DFT results

monoclinic AlCu₃In₂Rh₆ [C2/m]; HSE; density of states within about 0.4 eV of the Fermi level: 0.615 states/eV per atom
In3GaBSb5 [R3m]; PET-MAD-S 1.6 (machine-learned potential); volume: 30.3 Å³/atom
triclinic CaGeO₇SiZr [P1], -0.8% (001) biaxial strain; HSE; volume: 12.9 Å³/atom
hexagonal In₅PdY₃ [P6̄2m], +1.5% axial strain along [11̄00] at fixed cross-section; GGA-PBEsol; density of states within about 0.2 eV of the Fermi level: 0.323 states/eV per atom; energy relative to the unstrained cell: 2.118 meV/atom; uniaxial stress, positive in tension: 1.890 GPa
CaH2F4 [Fddd]; vdW-DF2; electron effective mass: 0.57 m_e
hexagonal Se₈VW₃ [P6̄m2]; rev-vdW-DF2; volume: 20.6 Å³/atom
Sr2N [R-3m]; r2SCAN+D3(BJ); volume: 29.1 Å³/atom
monoclinic B₃GaN₂Sb₂ [Pm]; LDA; density of states within about 0.2 eV of the Fermi level: 0.261 states/eV per atom
monoclinic AgNi₂S₄ [P2/m], under an applied pressure of 3 GPa; HSE; theoretical band gap: 0.00 eV
α-tin monoselenide, under +2.25% shear between [100] and [001]; r2SCANh; theoretical band gap: 1.25 eV [lab value: unstrained SnSe (Pnma): band gap = 0.9 eV (indirect)]
monoclinic Pt₃Se₈Sn [C2/m]; r2SCAN+D3(BJ); volume: 22.7 Å³/atom
trigonal BrCaO₆Rh [P312], +1.2% (0001) biaxial strain; GGA-PBEsol; volume: 12.6 Å³/atom
rhombohedral Mg₂STe₃Zn₂ [R3m]; r²SCAN; shear modulus (Hill average): 17.43 GPa; Young's modulus (Hill average): 46.35 GPa; elastic constant C11: 68.56 GPa; elastic constant C12: 32.94 GPa; elastic constant C13: 29.39 GPa
HfTiS3Se [Pm], +1.5% biaxial strain in the (100) plane; HSE06+D3; theoretical smallest direct gap: 1.115 eV; energy relative to the unstrained cell: 4.404 meV/atom; mean in-plane stress, positive in tension: 2.369 GPa
tetragonal Cu₂WZn [P4/mmm]; GGA-PBEsol; density of states within about 0.2 eV of the Fermi level: 0.370 states/eV per atom; shear modulus (Hill average): 77.93 GPa; Young's modulus (Hill average): 205.3 GPa; elastic constant C11: 309.5 GPa; elastic constant C12: 127.9 GPa; elastic constant C13: 154.2 GPa
triclinic C₄H₅N₃O₂ [P1], +3% [100] uniaxial strain; rVV10; volume: 9.3 Å³/atom [lab value: unstrained C4H5N3O2 (P1): volume = 9.69 Å³/atom (105 K, diffraction)]
cubic FeGaMnNb [P4̄3m], keeping the VMnFeGa lattice; GGA-PBEsol; spin polarisation near the Fermi level: -45.17 %; largest spin moment on one atom: 0.770 μB
Nb2Co4Pt3 [P-3m1]; HSE; magnetic moment: 0.83 μB/atom
trigonal Al₃Ni₅ [P3m1], spin polarisation off; GGA-PBEsol; volume: 11.9 Å³/atom
monoclinic O₅VW [Cm]; r²SCAN; volume: 12.9 Å³/atom
monoclinic BaPbSe₄Ti [P2₁/m]; vdW-DF3-opt1 (remark: doubtful); hole mass (harmonic mean over directions): 1.122 m_e
trigonal Al₃As₂B₃P₄ [P3m1]; PET-OMAD-S (machine-learned potential); volume: 16.5 Å³/atom
L12 Co₃Ti, +0.8% [111] uniaxial strain; CHGNet 0.3.0 (machine-learned potential); volume: 11.7 Å³/atom [lab value: unstrained Co3Ti (Pm-3m): volume = 11.38 Å³/atom (diffraction)]
tetragonal Ba₃GeS₄ [P4/mmm]; TASK; onset of strong absorption (10 per μm): 2.105 eV; reflectance at 589 nm: 26.84 %; refractive index at 589 nm: 3.070; extinction coefficient at 589 nm: 0.469; refractive index at 193 nm: 1.869; extinction coefficient at 193 nm: 0.516